Simulation summary

CoS₂O₆F₂ (space group P-3, no. 147) | rVV10 (remark: without LO-TO splitting) | highest Γ-point phonon frequency 1133 cm-1
wurtzite MgTe (space group P6₃mc, no. 186), hafnium-on-magnesium substitution, on 1 of 18 sublattice sites | LDA (remark: doubtful: it includes the strain energy of another functional's geometry) | substitution energy E_sub 3.32 eV
Ir2PtAl3 (space group P4/mmm) | r2SCAN-L | D(E) averaged from about 0.4 eV below to about 0.4 eV above EF 0.212 states/eV per atom
Ga₂PSb (space group P3m1, no. 156), (11-20) face, film 6.1 angstroms in thickness | HSE06 | calculated Eg (direct) 1.186 eV
rock-salt InAs (space group Fm-3m), Ag substituting for In, 1 in 16 | TM | D(E) averaged from about 0.4 eV below to about 0.4 eV above EF 0.505 states/eV per atom
Ti2Cr2C3 (space group R-3m) | r2SCAN (remark: without LO-TO splitting) | highest Γ-point phonon frequency 706 cm-1
Ti2Ni3Cu (space group P-3m1), (11-20) surface, 4.1 Å film | PBEsol | surface formation energy 1.98 J m-2
MgAg₂GaF₇ weberite | HSE06 | calculated largest Eg near the Fermi energy 3.873 eV | calculated energy of the lowest unoccupied state relative to the highest occupied state 3.873 eV
Sr₂CaAu (space group Pnma, no. 62), (1 1 0) face, film 9.4 angstroms in thickness | r2SCAN | D(E) averaged from about 0.2 eV below to about 0.2 eV above EF 0.871 states/eV per atom
h-YInO₃ | MN15-L | calculated largest Eg near the Fermi energy 2.522 eV | calculated energy of the lowest unoccupied state relative to the highest occupied state 2.522 eV [experiment: band gap = 3.8 eV (powder, diffuse reflectance edge)]
Sc₂CuSi₃ (space group Fmmm, no. 69) | r2SCAN-L | D(E) averaged from about 0.4 eV below to about 0.4 eV above EF 0.353 states/eV per atom
Zr₈Cu (space group I4/mmm, no. 139), (1 0 0) face, film 14.2 angstroms in thickness | PET-OMat-S (machine-learned potential) | surface formation energy 1.66 J m-2
Sc3Pd2AlGa3 (space group P-6) | HSE06 | ΔHf -0.87 eV atom⁻¹
YAuSi (space group Pnma, no. 62), neutral antisite silicon on the gold sublattice, 24-atom simulation cell | HSE06 | D(E) averaged from about 0.4 eV below to about 0.4 eV above EF 0.305 states/eV per atom
TlCdF₂Cl (space group P4mm, no. 99), neutral hydrogen in an interstitial position, 30-atom supercell, referenced to the pure elements | vdW-DF2 (remark: doubtful: it includes the strain energy of another functional's geometry) | formation energy E_f 1.93 eV
BaSrCuSi₂O₇ (space group P2₁, no. 4) | r2SCAN | magnetization M 0.08 μ_B/atom
Y2GeO5 (space group C2/c), P substituting for Ge, 1 in 4 | LDA (remark: doubtful: it includes the strain energy of another functional's geometry) | substitution energy E_sub 0.43 eV
ScSbSe₃ (space group P2₁/m, no. 11), nanosheet, layer number N = 1 | r2SCAN+D3(BJ) | ionization potential 5.54 eV
Zn (space group R-3m), Cd substituting for Zn (site 1 of 2), 16.7% Cd | optB88-vdW | D(E) averaged from about 0.4 eV below to about 0.4 eV above EF 0.263 states/eV per atom
Hf₅Mn₄Ga (space group P4/mmm, no. 123) | MACE-MPA-0 (machine-learned potential) | stiffness matrix element C44 70.69 GPa | νH 0.286 | polycrystalline longitudinal sound velocity 4.230 km s⁻¹ | polycrystalline shear wave velocity 2.316 km s⁻¹ | elastic-constant Debye temperature TD 302.1 K
Rh₃Cu₄ (space group I4/mmm, no. 139), (1 1 0) face, film 7.5 angstroms in thickness | PBEsol | WF 5.03 eV
Pu₂Ni₂Sn (space group P4/mbm, no. 127), (1 0 0) face, film 3.5 angstroms in thickness | r2SCAN (remark: not the ground state; doubtful: the result may have an error that comes from the set-up or the analysis) | largest single-site spin moment (m_max) 4.883 Bohr magnetons
H-type La₂Si₂O₇, neutral lanthanum monovacancy (site 2 of 4), 44-atom supercell, referenced to the pure elements | LDA (remark: doubtful: it includes the strain energy of another functional's geometry) | formation energy E_f 15.02 eV
Au4In2Sb (space group P21/m), neutral In interstitial, 28-atom cell | r2SCAN | maximum host-atom displacement 0.790 Å
PtAu₅ (space group Cmmm, no. 65), (0 1 0) face, film 6.0 angstroms in thickness | r2SCAN+SOC | calculated band gap Eg 0.00 eV
NaSe₂ (space group I-42d, no. 122), sulfur-on-selenium substitution (4-fold site), on 1 of 32 sublattice sites | vdW-DF3-opt2 (remark: doubtful: it includes the strain energy of another functional's geometry) | substitution energy E_sub -0.20 eV
GeSb2Te4 (space group R3m) | r2SCAN+rVV10 | calculated largest Eg near the Fermi energy 0.274 eV | calculated energy of the lowest unoccupied state relative to the highest occupied state 0.274 eV
CoPd (space group P-6m2, no. 187) | GAM | D(E) averaged from about 0.2 eV below to about 0.2 eV above EF 1.168 states/eV per atom | spin polarization ratio near the Fermi energy -77.21 % | largest single-site spin moment (m_max) 2.122 Bohr magnetons [experiment: CoPd (phase not stated): ordered moment = 2 μB (for Co, neutron diffraction)]
Pd₃Se₄ (space group C2/m, no. 12) | PBEsol | cell volume per atom 18.9 Å3/atom
Mn₂Pt₁₀AsP (space group I4/mmm, no. 139) | HSE06 | magnetization M 0.70 μ_B/atom
Zr4Sb2AsP (space group P-3m1), (11-20) surface, 5.7 Å film | PBEsol | mean nearest-neighbour distance 2.602 Å | film thickness (nucleus to nucleus) 4.244 Å | shortest interatomic distance d_min 2.449 Å
Ir₃Co₄Pt (space group P4mm, no. 99), (1 1 0) face, film 7.5 angstroms in thickness | r2SCAN | D(E) averaged from about 0.2 eV below to about 0.2 eV above EF 0.971 states/eV per atom | spin polarization ratio near the Fermi energy -37.03 % | largest single-site spin moment (m_max) 2.187 Bohr magnetons